[MACE-MPA-0 (machine-learned potential)] N4 Nb2 W1 Zr1 (space group Cm): bulk modulus = 294 GPa
[PET-OMat-S (machine-learned potential)] SiPN3 (space group Amm2) (remark: doubtful: the cell is unstable against strain in DFT): bulk modulus = 218 GPa
[r2SCAN] wurtzite CdSe (space group P63mc): bulk modulus = 52 GPa; vs measured: bulk modulus 53.7 GPa (wurtzite)
[PET-OMat-S (machine-learned potential)] O5 Ru1 W1 (space group Amm2): bulk modulus = 186 GPa
[rigid-ion Morse (force field)] Mg1 O3 Ti1 (space group R3m) (remark: doubtful: the cell is unstable against strain in DFT): bulk modulus = 140 GPa; vs measured: Mg1 O3 Ti1 (R-3): bulk modulus 161 GPa (single crystal, high-pressure single-crystal X-ray diffraction)
[PET-OMAD-S (machine-learned potential)] Hg1 Se1 Te2 Zn2 (space group I-4m2): bulk modulus = 50 GPa
[MACE-MPA-0 (machine-learned potential)] Co2 Cu1 (space group I4/mmm): bulk modulus = 167 GPa
[vdW-DF2] face-centered cubic Pt: bulk modulus = 156 GPa; vs measured: bulk modulus 275.3 GPa
[SevenNet-0 (machine-learned potential)] Li1 Sb1 Se2 (space group R-3m): bulk modulus = 38 GPa
[rVV10] r-BN (space group R3m): bulk modulus = 139 GPa; vs measured: bulk modulus 33.4 GPa (rhombohedral, energy-dispersive XRD)
[optB88-vdW] N1 Ti1 (space group Fm-3m), on the lattice of HfN: bulk modulus = 115 GPa; vs measured: unstrained N1 Ti1 (cubic, Fm-3m): bulk modulus 325 GPa
[rev-vdW-DF2] Mo2 Nb1 Se8 W1 (space group Pmm2): bulk modulus = 48 GPa
[PET-MAD-S 1.6 (machine-learned potential)] Mg1 S3 Se3 Zn5 (space group P3m1): bulk modulus = 65 GPa
[PBE+D3] CdHgSe2 (space group P-4m2): bulk modulus = 49 GPa
[MACE-MPA-0 (machine-learned potential)] Al (space group Fm-3m): bulk modulus = 82 GPa; vs measured: bulk modulus 76 GPa (polycrystal, average value)
[SevenNet-l3i5 (machine-learned potential)] Pd1 Si2 Ti1 (space group Pmc2_1) (remark: doubtful: it relaxed to a cell whose proportions differ from the given one's by over 8%): bulk modulus = 108 GPa
[r2SCAN] rutile HfO2 (space group P42/mnm): bulk modulus = 227 GPa; vs measured: HfO2 (PbCl2 type, Pnma): bulk modulus 340 GPa
[GFN1-xTB (tight binding)] Ge11 Si1 (space group Cm): bulk modulus = 68 GPa
[PBE+D3(BJ)] Cd1 I1 Mg1 P1 (space group P3m1): bulk modulus = 27 GPa
[PET-OMat-S (machine-learned potential)] ordered InP0.5As0.5 (space group R-3m): bulk modulus = 60 GPa
[PBE] ordered Ba0.5Sr0.5F2 (space group P4/mmm): bulk modulus = 58 GPa
[MACE-MPA-0 (machine-learned potential)] Bi4 I1 O4 Sb1 (space group C2/m): bulk modulus = 50 GPa
[PBEsol] LiInC12 (space group P6/mmm): bulk modulus = 106 GPa
[SevenNet-l3i5 (machine-learned potential)] Mo1 N2 Zr1 (space group P-3m1): bulk modulus = 334 GPa